Calculated properties

| formula | symmetry | system | experimental value | functional | remark | result |
|---|---|---|---|---|---|---|
| Mg₃Y intermetallic | Pm3̄m | - | - | r²SCAN | - | lattice constant a 4.660 Å |
| CaRhAl₅ intermetallic | P4/mmm | substitutional lanthanum on the calcium site, 1 out of 4 | - | WC | - | density of states within about 0.4 eV of the Fermi level 0.324 states/eV per atom |
| hafnium zirconium tantalum silicide HfZrTaSi₆ | P2 | substitutional niobium on the tantalum site, 1 out of 4 | - | r2SCAN+SOC | doubtful: it includes the strain energy of another functional's geometry | substitution energy -0.21 eV |
| Mo₂V₂STe₇ | P3m1 | substitutional iron on the vanadium site (6-fold site), 1 out of 6 | - | r2SCAN+rVV10 | doubtful: it includes the strain energy of another functional's geometry | substitution energy 1.69 eV |
| LaRhGeO | P4/nmm | (100) surface plane, 6.2 Å thick layer | - | WC | - | work function 3.32 eV |
| copper gallium oxide | Cmcm | - | CuGaO2 (R-3m): volume = 11.32 Å³/atom (diffraction) | r²SCAN | - | volume 11.0 Å³/atom |
| Fe₂PtNi intermetallic | I4/mmm | substitutional aluminum on the iron site, 1 out of 16 | - | r²SCAN | - | density of states within about 0.4 eV of the Fermi level 0.574 states/eV per atom; spin polarisation near the Fermi level -56.64 %; largest spin moment on one atom 3.159 μB |
| vanadium selenide VSe₅ | Cmcm | - | - | MS-B86bl | - | magnetic moment 0.17 μB/atom |
| molybdenum osmium telluride Mo₂OsTe₄ | P1̄ | - | - | CAM-B3LYP | - | calculated band gap 3.11 eV |
| GeSi₃ | P4̄m2 | substitutional phosphorus on the silicon site (site 3 of 4), 1 out of 24 | - | r²SCAN | - | lattice constant a 3.902 Å; lattice constant c 10.80 Å; mean distance from the doped site to its 4 nearest neighbours 2.343 Å; change in volume per atom -0.771 % |
| Cu2STe | P4mm | sheet, 4 layers | - | LDA | doubtful | work function 6.10 eV |
| indium gallium aluminum antimonide In₂GaAl₃Sb₆ | Pm | substitutional arsenic on the antimony site (site 4 of 6), 1 out of 24 | - | PET-OMat-S (machine-learned potential) | - | substitution energy -0.39 eV |
| Sc₂MnRh₃ intermetallic | P3̄m1 | (112̄0) surface plane, 8.8 Å thick layer | - | PBEsol | - | surface energy 1.96 J/m2 |
| Ba2GeP2 | P21/c | B substituting for Ge, 1 in 8 | - | B1WC | - | net spin moment of the cell 0.993 μB; largest spin moment on one atom 0.112 μB |
| ScZrCu10 | Pmmm | neutral Cu vacancy (site 1 of 5), 24-atom cell | - | r2SCAN+SOC | - | density of states within about 0.4 eV of the Fermi level 0.596 states/eV per atom |
| CdGa2SiO6 | P-3m1 | neutral O vacancy (next to 3 Si), 40-atom cell, from the pure elements | - | SevenNet-0 (machine-learned potential) | - | formation energy 4.25 eV |